{"formula": "Pt4Mg3In5", "sg": "P-43m", "xc": "HSE06", "calculated VBM–CBM gap [eV]": 0.00}
{"formula": "V2Ni", "sg": "Fmmm", "xc": "r²SCAN", "lattice constant b [Å]": 3.840, "cell parameter along the c axis [Å]": 11.71, "theoretical density [g/cc]": 7.327, "average nearest-neighbour interatomic distance [Å]": 2.489, "minimum distance from V to its nearest neighbors [Å]": 2.489, "maximum first-shell V–neighbour separation r_max [Å]": 2.826}
{"formula": "Sr4Al6O12Te", "sg": "I-43m", "xc": "HSE06", "volume [Å^3/atom]": 18.0}
{"formula": "In3BSbAs3", "sg": "Amm2", "xc": "GGA-PBEsol", "remark": "without LO-TO splitting", "highest optical phonon frequency at Γ [1/cm]": 513}
{"formula": "KAgF2", "sg": "R-3m", "xc": "HSE06", "remark": "doubtful: it includes the strain energy of another functional's geometry", "ΔHf [eV atom⁻¹]": -1.94}
{"formula": "Ba2TiPtO6", "sg": "Fm-3m", "xc": "r²SCAN", "volume [Å^3/atom]": 12.9}
{"formula": "SrH2PbO2Cl2", "sg": "Cm", "xc": "HSE06", "avg. distance from Cl to its 2 NNs [Å]": 2.739}
{"formula": "Ni2Cu", "sg": "P-3m1", "xc": "HSE06", "calculated VBM–CBM gap [eV]": 0.00}
{"formula": "YInCO", "sg": "R-3m", "xc": "HSE12", "lowest zone-center optical phonon frequency (negative if imaginary) [1/cm]": 71.74}
{"formula": "Ga3P2As", "sg": "Imm2", "xc": "r²SCAN", "volume [Å^3/atom]": 21.0}
{"formula": "Fr2CdH4", "sg": "I4/mmm", "xc": "GGA-PBEsol", "remark": "doubtful: two programs disagree under PBEsol", "lowest zone-center optical phonon frequency (negative if imaginary) [1/cm]": -58.68}
{"formula": "LiInSSe", "sg": "I212121", "xc": "GGA-PBEsol", "calculated min. direct gap [eV]": 1.870}
{"formula": "BaYF5", "sg": "P4/mmm", "case": "(001) biaxial strain, ε = -2.25%", "xc": "HSE06", "calculated min. direct gap [eV]": 8.727}
{"formula": "Y3Au2Ag", "sg": "P4/mmm", "xc": "r²SCAN", "calculated VBM–CBM gap [eV]": 0.00}
{"formula": "ordered PbSe0.5Te0.5", "sg": "P4/nmm", "case": "(001) in-plane biaxial strain of +2.4%, no out-of-plane cell relaxation", "experiment": "unstrained PbSe0.5Te0.5 (alloy, Fm-3m): band gap 0.3 eV (300 K, optical gap)", "xc": "HISS", "calculated VBM–CBM gap [eV]": 1.04}
{"formula": "ScAgCuIn", "sg": "F-43m", "case": "(001) biaxial strain, ε = -1%", "xc": "GGA-PBEsol", "electronic DOS in a window of about ±0.2 eV centered on the Fermi energy [states/eV per atom]": 0.378, "avg. Fermi velocity vF [10⁵ m/s]": 5.943, "strain energy Es [meV/atom]": 0.981, "mean in-plane stress σ∥ (positive = tensile) [GPa]": -0.815}